Calculated properties

1. rock salt titanium carbide (Fm-3m), +0.5% strain applied along the [110] axis: GFN1-xTB (tight binding) volume 9.8 Å³/atom; vs lab value: unstrained TiC (Fm-3m): volume 10.13 Å³/atom (diffraction)
2. Ge₆Si₅C₅ (Cm): SevenNet-0 (machine-learned potential) (remark: without LO-TO splitting) top optical phonon 1042 cm-1